First-principles data

rhombohedral LaAlO3 (space group R-3c) | DFT (PBEsol) | mean electronic dielectric constant ε∞: 4.756 | long-wavelength index of refraction (isotropic average): 2.181 | extraordinary minus ordinary refractive index: -0.019 [experiment: electronic permittivity = 4.51 (perovskite, single crystal, FTIR reflectivity with factorized TO-LO fit), refractive index = 2 (at 1240 nm, spectroscopic ellipsometry)]